Simulation summary

Within r²SCAN, the (110) surface of Pd8Cu [I4/mmm] (5.8 Å film) is found to have a mean distance to the nearest neighbour of 2.677 Å, a distance between the film's outermost nuclei of 3.791 Å and a shortest distance between two atoms of 2.676 Å.

Ga2SiO5 [Cmcm] was studied in HSE (remark: doubtful: it includes the strain energy of another functional's geometry), where its formation energy equals -2.19 eV per atom.

Within HSE, Nb3VB4 [Pc] is found to have a volume of 10.7 Å³ per atom.

Within r²SCAN, the (100) facet of Ti2IrO5 [C2/m] (9.6 Å thick layer) is found to have a calculated band gap of 0.00 eV.

The (11-20) facet of Ta3Ru4Al [R-3m] (4.4 Å thick layer) was studied in MACE-MPA-0 (machine-learned potential), where its surface energy equals 2.05 J/m².

A (100) film of Ir3Co (about 8 Å thick, with Fe for the outermost Co) was studied in r²SCAN, where its calculated band gap equals 0.00 eV.

Within HSE12, the point defect V_Ta (q = 0) in HfTaPd6 [P63/mmc] (48-atom host supercell) is found to have a density of states within about 0.4 eV of the Fermi level of 0.165 states/eV per atom.

Within HSE06+D3(BJ), the point defect S_Sn (q = 0) in VSnS3Te [P3m1] (24-atom simulation cell, with respect to the elemental phases) (remark: doubtful: it includes the strain energy of another functional's geometry) is found to have a formation energy of 3.56 eV.

Within DFT-LDA, RuPt8 [I4/mmm] (remark: doubtful: it includes the strain energy of another functional's geometry) is found to have a formation energy of 0.03 eV per atom.

Within BEEF-vdW, the (110) facet of Ag2CuIn4 [C2/m] (8.1 Å thick layer) is found to have a density of states within about 0.2 eV of the Fermi level of 0.487 states/eV per atom.

A sheet of SnPS3 [R-3] (1 layer) was studied in rev-vdW-DF2, where its ionization energy equals 5.97 eV.

The (11-20) facet of Y2PtTe [R3m] (6.2 Å thick layer) was studied in HSE, where its electron affinity equals 3.17 eV.

The (100) facet of CrRu2 [C2/m] (9.3 Å thick layer) was studied in HSEsol (remark: doubtful: it includes the strain energy of another functional's geometry), where its surface energy equals 3.22 J/m².

Mg3BN3 [P63/mmc] was studied in HSE, where its calculated widest gap near the Fermi level equals 2.591 eV and its calculated gap between filled and empty levels equals 2.591 eV.

The (110) facet of Sc3AuAl2 [P4/mmm] (7.2 Å thick layer) was studied in r²SCAN, where its density of states within about 0.2 eV of the Fermi level equals 0.851 states/eV per atom.

Within mBEEF, D03 Mg3Pr (remark: doubtful) is found to have a density of states within about 0.2 eV of the Fermi level of 1.214 states/eV per atom, a mean Fermi velocity of 1.705 10⁵ m/s and a spin polarisation near the Fermi level of 74.40 %.

Within vdW-DF2, Pd6AuIn5 [Immm] (remark: doubtful: it includes the strain energy of another functional's geometry) is found to have a formation energy of -0.20 eV per atom.

Within B3PW91, Ti substituting for Nb in Nb4Co5Sb5 [I-4] (1 in 8) (remark: doubtful: the moment doesn't fit the electron count, so bands are partly filled on this k-mesh) is found to have a calculated widest gap near the Fermi level of 1.381 eV, a calculated gap between filled and empty levels of 0.000 eV, a net spin moment of the cell of 0.501 μB and a largest spin moment on one atom of 0.080 μB.

La2Cu4Ga3Sn [P-4m2] was studied in r²SCAN, where its density of states within about 0.4 eV of the Fermi level equals 0.503 states/eV per atom.

Within MACE-MPA-0 (machine-learned potential), PbGe4O9 [P-6c2] is found to have a formation energy of -1.73 eV per atom.

When undoped SnC2N2S2 (P-1) is measured, the optical gap is 3.37 eV (powder, diffuse reflectance). The point defect As_S (site 1 of 2) in SnC2N2S2 [P-1] (1 out of 8) was studied in HLE16, where its calculated widest gap near the Fermi level equals 1.370 eV and its calculated gap between filled and empty levels equals 0.978 eV.

Nb6ON5 [I4/mmm] was studied in HSE (remark: doubtful: it includes the strain energy of another functional's geometry), where its energy of mixing from NbO and NbN in the Pm-3m structure equals -76.01 meV/atom.

Within WC, a neutral Ge-on-N antisite (next to 3 Ge and 1 Si) in SnGe4SiN8 [F-43m] (28-atom cell, from the pure elements) (remark: doubtful: it includes the strain energy of another functional's geometry) is found to have a formation energy of 6.19 eV.

Within HSE, the point defect Al_Zn (site 2 of 2) in La4Zn3Si5 [P-6m2] (1 out of 9) is found to have a density of states within about 0.4 eV of the Fermi level of 0.347 states/eV per atom.

TaVB2 [Pm] was studied in DFT-LDA, where its density of states within about 0.4 eV of the Fermi level equals 0.287 states/eV per atom.

The (100) surface of NbPt3 [Pmmn] (6.8 Å film) was studied in r²SCAN, where its mean distance to the nearest neighbour equals 2.701 Å, its distance between the film's outermost nuclei equals 4.638 Å and its shortest distance between two atoms equals 2.671 Å.

The point defect N_O (site 3 of 6) in ZnIn2VO6 [P1] (1 out of 18) was studied in r2SCAN+D3(BJ)-ATM, where its net spin moment of the cell equals 2 μB and its largest spin moment on one atom equals 0.802 μB.

The point defect Al_Ge (next to 2 Ge and 6 Sc) in ScGe2 [Cmcm] (1 out of 36) was studied in PET-OMat-S (machine-learned potential), where its substitution energy equals 0.50 eV.

Zr2CoNi2PdGe3 [Amm2] was studied in r²SCAN (remark: doubtful: the cell and its end members may not have kept one structure), where its energy of mixing from Zr2CoPd3Ge3 and Zr2CoNi3Ge3 in the Amm2 structure equals -8.435 meV/atom.

Within r²SCAN, Hf substituting for Nb in Nb3In [Pm-3n] (1 in 24) is found to have a lattice constant a of 5.320 Å, a mean distance from the doped site to its 14 nearest neighbours of 3.118 Å and a change in volume per atom of 0.745 %.

Within PET-MAD-S 1.6 (machine-learned potential), ZnCd5Se3Te3 [Pm] is found to have a formation energy of -0.65 eV per atom.

Within r2SCAN+D3(BJ), Cs2InBiI6 [R-3] is found to have a volume of 48.0 Å³ per atom.